At the GGA-PBEsol level, the (1 1 0) surface plane of Ti3Co2 [No. 123] (6.2-Å-thick slab) (remark: doubtful: two programs disagree under PBEsol) shows a total magnetic moment per atom of 0.00 Bohr magnetons per atom.

At the PBEsol+SOC level, the (100) surface of UIr2Si2 [P4/nmm] (6.1 Å film) (remark: not the ground state) shows a total magnetic moment per atom of 0.33 Bohr magnetons per atom.

According to r²SCAN, a thin film exposing the (110) face of Ir2ZnAl (approx. thickness 13 Å, Co instead of the outermost Ir) has a total magnetic moment per atom of 0.21 Bohr magnetons per atom.

At the r²SCAN level, D03 Mg3Tb shows a total magnetic moment per atom of 1.50 Bohr magnetons per atom.

At the HSEsol level, the (1 1 0) surface plane of M-type gadolinium tantalate (14.4-Å-thick slab) shows a total magnetic moment per atom of 1.17 Bohr magnetons per atom.

At the HISS level, the (100) surface of Hf2TiIrO8 [Cmm2] (10.0 Å film) shows a total magnetic moment per atom of 0.08 Bohr magnetons per atom.

According to optB86b-vdW+U+SOC, CaCu3Si2Ge2O12 [C2/m] has a total magnetic moment per atom of 0.15 Bohr magnetons per atom.

At the GGA-PBEsol level, a thin film exposing the (11-20) face of Ce2In (approx. thickness 8 Å, La instead of the outermost Ce) shows a total magnetic moment per atom of 0.38 Bohr magnetons per atom.

According to MS-B86bl, Co4Cu [No. 166] has a total magnetic moment per atom of 1.39 Bohr magnetons per atom.

According to vdW-DF-C09, the (0 0 1) surface plane of Pt2Ni [No. 141] (17.1-Å-thick slab) has a total magnetic moment per atom of 0.46 Bohr magnetons per atom.

At the rVV10 level, a sheet of Hf2VSe3Te3 [Cm] (2 layers) shows a total magnetic moment per atom of 0.16 Bohr magnetons per atom.

According to HSE, D03 Fe3Ge has a total magnetic moment per atom of 2.07 Bohr magnetons per atom. In the lab, it shows a saturation moment per atom of 1.323 μB (saturation magnetisation).